Simulation summary

| compound | symmetry | case | experiment | method | result |
|---|---|---|---|---|---|
| orthorhombic YPt2Si (yttrium platinum silicide) | Cmcm | - | - | the RPA on formation and cohesion (on PBEsol's orbitals) | formation energy by the RPA -1.13 eV per atom |
| orthorhombic Ni4GeSi | Pmc21 | - | - | r2SCAN | density 8.35 g/cm³; energy above competing phases 5 meV/atom; cohesive energy 4.92 eV/atom; states at Fermi level 0.48 per eV per atom |
| tetragonal Ti-Mo-Ir compound Ti8MoIr | P4/n | - | - | r2SCAN | density 6.79 g/cm³; energy above competing phases 19 meV/atom; cohesive energy 5.29 eV/atom; states at Fermi level 1.33 per eV per atom |
| orthorhombic Cd3GaSb3 (cadmium gallium antimonide) | Pnma | - | - | r2SCAN+rVV10 | volume 30.1 Å³ per atom |
| orthorhombic LiMn2Zn2P3 (lithium manganese zinc phosphide) | Imm2 | - | - | r2SCAN+rVV10 | formation energy -0.51 eV per atom |
| tetragonal zinc germanium diarsenide | P-4m2 | - | ZnGeAs2 (I-42d): formation enthalpy = -73.2 kJ/mol | rev-vdW-DF2 | formation energy -0.13 eV per atom |
| monoclinic SbCH3Cl2 | P21/m | - | - | r2SCAN+rVV10 | volume 17.2 Å³ per atom |
| CsRb2InF6 | C2/c | - | - | r2SCAN | volume 22.3 Å³ per atom |
| tetragonal ThIr2Ge2 (thorium iridium germanide) | P4/nmm | - | - | r2SCAN | bulk modulus 189 GPa |
| rhombohedral AcBe2F7 (actinium beryllium fluoride) | R-3 | - | - | r2SCAN+rVV10 | computed band gap 8.46 eV |
| monoclinic CuScS2 (copper scandium sulfide) | Cm | spin polarization neglected | - | r2SCAN | formation energy -1.46 eV per atom |
| cubic Ba2NiPoO6 | Fm-3m | - | - | r2SCAN+U | formation energy -1.98 eV per atom |
| orthorhombic disilver sulfide | Cmcm | - | Ag2S (α, monoclinic, P21/c): density = 7.23 g/cm³ | r2SCAN+D4 | density 7.01 g/cm³; energy above competing phases -46 meV/atom |
| tetragonal tellurium(IV) oxide | P42/ncm | - | TeO2 (P41212): formation enthalpy = -322.6 kJ/mol (298 K) | r2SCAN+rVV10 | formation energy -1.09 eV per atom |
| orthorhombic Na2CrS2 (sodium chromium sulfide) | Cmc21 | - | - | r2SCAN | volume 20.7 Å³ per atom |
| hexagonal Fe2Ga2S5 (iron gallium sulfide) | P63/mmc | - | - | r2SCAN+rVV10 | largest atomic moment 3.39 μB; magnetisation 0.00 T; lead of parallel spins over the best other order -95 meV per magnetic atom |
| tetragonal CaTiN2 (calcium titanium nitride) | P4/nmm | - | - | r2SCAN | formation energy -1.65 eV per atom |
| Lu2ScCoC4 | Immm | - | - | r2SCAN | density 8.76 g/cm³; energy above competing phases 34 meV/atom; cohesive energy 6.43 eV/atom; states at Fermi level 0.39 per eV per atom |
| tetragonal Sc2Rh5CuB2 (scandium rhodium copper boride) | P4/mmm | - | - | r2SCAN | formation energy -0.74 eV per atom |
| hexagonal KZnBe3F9 (potassium zinc beryllium fluoride) | P-6c2 | - | - | r2SCAN0 | net magnetic moment 0.00 μB per atom |
| orthorhombic HfIrSi (hafnium iridium silicide) | Pnma | - | - | PBE | net magnetic moment 0.00 μB per atom |
| cubic MnNb3N3 (manganese niobium nitride) | Pm-3m | - | - | r2SCAN | formation energy -0.95 eV per atom |
| CaEuH2Se | P3m1 | - | - | r2SCAN+U, with Eu²⁺ and U = 5 eV | band gap with the 4f electrons by r2SCAN+U 0.68 eV |
| triclinic RbNa2NiF6 (rubidium sodium nickel fluoride) | P-1 | - | - | r2SCAN+U | volume 13.4 Å³ per atom |
| cubic Li-Pd-Al compound Li2PdAl | F-43m | - | volume = 13.72 Å³/atom (diffraction) | PBE | volume 14.2 Å³ per atom |
| Ca3C4N2 | P1 | - | - | r2SCAN | net magnetic moment 0.00 μB per atom |
| orthorhombic ReB (rhenium boride) | Cmcm | - | - | PBE | density 16.02 g/cm³; energy above competing phases 264 meV/atom; cohesive energy 7.12 eV/atom; states at Fermi level 0.49 per eV per atom |
| hexagonal Na-Pt-Zn compound NaPt2Zn3 | P6/mmm | - | - | r2SCAN | density 9.82 g/cm³; cohesive energy 3.28 eV/atom; states at Fermi level 0.21 per eV per atom |
| tetragonal YbB2C2 | P4/mbm | - | - | r2SCAN | largest atomic moment 0.32 μB; magnetisation 0.08 T; size of the spin polarisation at Fermi level 90 %; lead of parallel spins over the best other order 0.0 meV per magnetic atom |
| orthorhombic KNiO2 (potassium nickel oxide) | Pna21 | - | - | r2SCAN+U | largest atomic moment 1.80 μB; magnetisation 0.00 T; lead of parallel spins over the best other order -186 meV per magnetic atom |
| orthorhombic CsNaAuP (cesium sodium gold phosphide) | Cmcm | - | - | PBE | formation energy -0.51 eV per atom |
| orthorhombic La-Pd-In compound LaPdIn2 | Cmcm | - | - | PBE | net magnetic moment 0.00 μB per atom |